First-principles data

HSE06 run on Mg2Si (Fm-3m) finished: electronic permittivity = 12.88, lowest optical vibration at Γ = 264 cm⁻¹, highest vibration at Γ, with the longitudinal shift = 354 cm⁻¹; vs lab value: electronic permittivity 13.3
r2SCAN run on CsVTeO6 (P41) finished: electronic permittivity = 4.83, lowest optical vibration = 50 cm⁻¹, highest vibration at Γ, with the longitudinal shift = 912 cm⁻¹, largest principal refractive index = 2.22, largest principal Born charge of V = 8.07 e
r2SCAN run on Sr2LuTaO6 (P21/c) finished: electronic permittivity = 4.12, lowest optical vibration at Γ = 84 cm⁻¹, highest vibration at Γ, with the longitudinal shift = 812 cm⁻¹
r2SCAN run on NaW2O6F (Cc) finished: electronic permittivity = 4.70, lowest optical vibration = 43 cm⁻¹, highest vibration at Γ, with the longitudinal shift = 1014 cm⁻¹, width of negative permittivity between 770 and 1250 cm⁻¹ = 108 cm⁻¹
r2SCAN run on Ra2SrCl6 (P-62m) finished: electronic permittivity = 3.10
PBE run on LuSeCl (P21/m) finished: electronic permittivity = 3.74, lowest optical vibration at Γ = 42 cm⁻¹, highest vibration at Γ, with the longitudinal shift = 225 cm⁻¹
r2SCAN run on CsBi2ClF6 (Cmcm) finished: electronic permittivity = 3.13
r2SCAN run on YAgCdP2 (P3m1) finished: electronic permittivity = 13.67
r2SCAN run on VO2(ClO2) (P1) finished: electronic permittivity = 4.60
r2SCAN run on NaAgSc2S4 (R-3m) finished: electronic permittivity = 6.50, lowest optical vibration = 35 cm⁻¹, highest vibration at Γ, with the longitudinal shift = 374 cm⁻¹, frequency of Ag in step with its own copies = 54 cm⁻¹
r2SCAN run on PbYO2Cl (I4mm) finished: electronic permittivity = 4.26, lowest optical vibration at Γ = 59 cm⁻¹, highest vibration at Γ, with the longitudinal shift = 545 cm⁻¹, mean frequency of the polar vibrations = 68 cm⁻¹
r2SCAN run on K2PtAs2 (Cmcm) finished: electronic permittivity = 8.15, lowest optical vibration at Γ = 24 cm⁻¹, highest vibration at Γ, with the longitudinal shift = 289 cm⁻¹
PBE run on Bi2Te3 (R-3m) finished: electronic permittivity = 24.17, lowest optical vibration at Γ = 35 cm⁻¹, highest vibration at Γ, with the longitudinal shift = 137 cm⁻¹, mean Born charge of Bi = 5.53 e, largest principal refractive index = 5.31; vs lab value: electronic permittivity 50 (single crystal, along c, infrared optics)
r2SCAN run on LiSrBi (Pnma) finished: electronic permittivity = 9.94
r2SCAN run on RbBF4 (I41/amd) finished: electronic permittivity = 1.89
r2SCAN run on K2CuP (Cmcm) finished: electronic permittivity = 5.79
r2SCAN run on CaSnS2 (I41/amd) finished: electronic permittivity = 13.18
r2SCAN run on BaCuBr3 (Cc) finished: electronic permittivity = 3.78
r2SCAN run on Rb3TaO4 (Cm) finished: electronic permittivity = 2.49, lowest optical vibration at Γ = -71 cm⁻¹, highest vibration at Γ, with the longitudinal shift = 850 cm⁻¹
r2SCAN run on Ho4O5Cl2 (R-3m) finished: electronic permittivity = 3.66
r2SCAN run on beta-KBiSe2 finished: electronic permittivity = 8.15, lowest optical vibration at Γ = 58 cm⁻¹, highest vibration at Γ, with the longitudinal shift = 188 cm⁻¹
r2SCAN run on CsCl-type AgBr (Pm-3m) finished: electronic permittivity = 5.83, lowest optical vibration = 35 cm⁻¹, highest vibration at Γ, with the longitudinal shift = 109 cm⁻¹, frequency of Ag in step with its own copies = 45 cm⁻¹; vs lab value: AgBr (Fm-3m): electronic permittivity 4.68
r2SCAN run on RbNaZnTe2 (C2/c) finished: electronic permittivity = 4.75
r2SCAN run on RbPb2Br5 (I4/mcm) finished: electronic permittivity = 4.55